Calculated properties

Formula; Symmetry; Case; Functional; Remark; Result; observed
orthorhombic terbium manganite; -; -; PBE+U; the highest polar mode's; zone-center TO phonon frequency 547 1/cm; -
rock-salt BaO; Fm-3m; -; HSEsol; -; atomic volume 20.5 A^3/atom; -
Hf3Si2; P4/mbm; -; OFR2; -; E_form -0.79 eV atom⁻¹; -
L21 SnNiCu₂; -; -; DFT-PBE; -; atomic volume 14.0 A^3/atom; volume 13.26 Å³/atom (diffraction)
TiAg₂Cs₂S₄; P4₂/mcm; -; MS2; -; "unit-cell edge length a 6.030 Å; lattice constant c 13.802 Å"; a = 6.024, c = 13.566 Å (153 K, X-ray diffraction)
orthorhombic Fe₂CuS₃; -; -; r²SCAN+D3; D3 may have made this false; calculated energy gap 0.77 eV; -
sodium sulphate-V; -; -; DFT-HSE06; -; static εr 5.8; static permittivity 7.9 (298 K)
Cu2ZnSnS4; I-4; -; r²SCAN+D4; -; E_form -0.58 eV atom⁻¹; formation enthalpy -467.6 kJ/mol
caesium carbonate; P2₁/c; -; optB86b-vdW; -; "unit-cell edge length a 6.075 Å; lattice parameter b 10.115 Å; lattice constant c 8.105 Å; beta 97.84 deg"; -
α-yttrium; -; -; DFT-PBEsol; -; "isotropic shear modulus 26.7 GPa; polycrystalline elastic modulus E 66.3 GPa; isotropic Poisson ratio ν 0.240; elastic modulus C11 76.5 GPa; elastic modulus C12 24.0 GPa; elastic modulus C13 24.0 GPa"; shear modulus 25.5 GPa (α), Young's modulus 65 GPa, Poisson's ratio 0.246 (hcp), C11 78 GPa, C12 28.5 GPa (single crystal, 300 K), C13 21 GPa (hcp, single crystal, 350 K)
C14 Os₂Sc; -; -; r²SCAN+D4; -; atomic volume 16.4 A^3/atom; -
Y2C electride; R-3m; -; rVV10; -; atomic volume 23.1 A^3/atom; volume 22.71 Å³/atom (diffraction)
CsCl-type RuZr; -; -; PBE0; -; net magnetic moment μ 0.00 μB per atom; -
Pd₃Li₂B; P4₃32; -; vdW-DF-cx; -; E_form -0.42 eV atom⁻¹; -
hexagonal gallium(III) nitride; -; -; DFT-r2SCAN; -; clamped-ion dielectric permittivity ε(∞) 5.40; electronic permittivity 5.5
mercuric potassium cyanide; Fd3̄m; -; RPBE; -; calculated minimum direct band gap 6.01 eV; -
LiF; Fm-3m; -; optB86b-vdW; -; "elastic modulus C33 126 GPa; elastic modulus C44 62.6 GPa; elastic modulus C66 62.6 GPa"; C44 63.5 GPa (cubic, single crystal, 298 K)
tetragonal pentamolybdenum trisilicide; I4/mcm; -; SCAN; -; atomic volume 14.1 A^3/atom; volume 14.17 Å³/atom (diffraction)
Rh₃Ce; Pm3̄m; -; r²SCAN0; -; unit-cell edge length a 3.996 Å; a = 4.023 Å (Cu3Au type)
fluorite calcium fluoride; -; -; BLYP; of the electrons alone, at long wavelengths; "RI 1.49; refractive index anisotropy (Δn) 0.000"; "refractive index 1.434 (fluorspar, at 589 nm); CaF2 (Fm-3m): size of the birefringence 0.0025 (evaporated film, from columnar microstructure, optic axis normal to film)"
SrTa2O6; Pnma; on the r2SCAN structure; G₀W₀@r²SCAN; -; calculated energy gap 5.30 eV; band gap 4.4 eV (powder, diffuse-reflection absorption spectroscopy)
antifluorite magnesium plumbide; -; -; DFT (LDA); -; unit-cell edge length a 6.748 Å; a = 6.81 Å (anti-fluorite, 298 K)
AlB2-type scandium diboride; -; -; HSEsol; -; E_form -0.93 eV atom⁻¹; formation enthalpy -307 kJ/mol (298 K, solute-solvent drop calorimetry)
europium oxysulfate; C2/c; -; rVV10; -; net magnetic moment μ 1.33 μB per atom; -
magnesium ferrite; Imma; -; BLYP; in the model cell's axes, which needn't be the real crystal's; "elastic modulus C11 242 GPa; elastic modulus C12 83.5 GPa; elastic modulus C13 103 GPa; elastic modulus C33 219 GPa; elastic modulus C44 88.8 GPa; elastic modulus C66 51.4 GPa"; -
BiRbGeS₄; P2₁/c; -; rVV10; -; "unit-cell edge length a 6.683 Å; lattice parameter b 6.847 Å; lattice constant c 17.817 Å; beta 108.30 deg"; -
Ga₂Na₂GeS₆; Fdd2; -; optB86b-vdW; -; atomic volume 23.5 A^3/atom; volume 23.31 Å³/atom (293 K, diffraction)
CdSr₂Ge₂OS₆; P4̄2₁m; -; RPBE; -; E_form -1.18 eV atom⁻¹; -
Er₂Ba₃P₄S₁₆; Pbcn; -; DFT-PBEsol; 4f levels left out; calculated minimum direct band gap 2.28 eV; -
gray arsenic; R3̄m; -; vdW-DF2; it relaxed far from the starting structure; incompressibility 21 GPa; bulk modulus 59 GPa
CsCl-type TlBr; Pm-3m; -; r²SCAN, corrected for spin-orbit coupling; -; E_form -0.88 eV atom⁻¹; formation enthalpy -173.2 kJ/mol (298.15 K)
rock-salt sodium iodide; -; -; DFT (LDA); -; "longitudinal sound speed 2.94 km s⁻¹; S-wave velocity VS 1.63 km s⁻¹; θD 170 K"; longitudinal speed of sound 2.731 km/s (NaCl structure, polycrystal, derived from elastic constants and density, VRH average), transverse speed of sound 1.518 km/s (NaCl structure, polycrystal, derived from elastic constants and density, VRH average), Debye temperature 164 K (calorimetric, near 0 K, from T^3 law)